Calculated properties

| Crystal | Space group | Case | Theory | Remark | Largest single-site spin moment (m_max) [Bohr magnetons] | measured |
|---|---|---|---|---|---|---|
| scheelite HfGeO4 | - | neutral Ge vacancy, 24 atoms/cell | DFT (PBE) | - | 0.594 | - |
| rhombohedral Ga1 In2 O6 Sc1 | R3, #146 | Pb atom occupying a Ga lattice site, 1/4 substitution | DFT (PBEsol) | - | 0.183 | - |
| rhombohedral Cl1 I1 Ni1 | R3m, #160 | - | MS2 | - | 1.512 | - |
| rhombohedral Bi2 Fe1 O6 Ru1 | R3, #146 | Co atom occupying a Ru lattice site, 1/4 substitution | DFT (PBE) | not the ground state | 3.467 | - |
| rhombohedral Cr1 K1 S2 (11-20) surface | R-3m, #166 | t_film = 3.6 Å | DFT (PBEsol) | - | 2.662 | - |
| rutile CoF2 | - | - | DFT (PBEsol) | - | 2.545 | ordered moment = 2.57 μB (rutile, powder, for Co, neutron diffraction) |
| rhombohedral C2 Si1 Ti1 | R3m, #160 | B atom occupying a C lattice site (next to 1 Si and 3 Ti), 1/14 substitution | DFT (PBE) | - | 0.427 | - |
| tetragonal Gd1 P2 Pd2 (100) surface | I4/mmm, #139 | t_film = 8.2 Å | PBE+U | - | 6.968 | - |
| CdCl2-type NiCl2 | R-3m | sheet, 3 layers | DFT (r2SCAN) | - | 1.599 | - |
| tetragonal Cr1 O4 Ta1 (110) surface | I41md, #109 | t_film = 4.6 Å | DFT (PBEsol) | - | 2.236 | - |
| cubic F6 K1 Na1 V1 | F-43m, #216 | - | MS2 | - | 0.991 | - |
| trigonal Mo1 S1 Te1 | P-3m1, #164 | neutral Te antisite on the Mo site, +3% biaxial epitaxial strain on (0001) (ordered-phase indexing), 24-atom simulation cell | DFT (PBE) | - | 0.002 | - |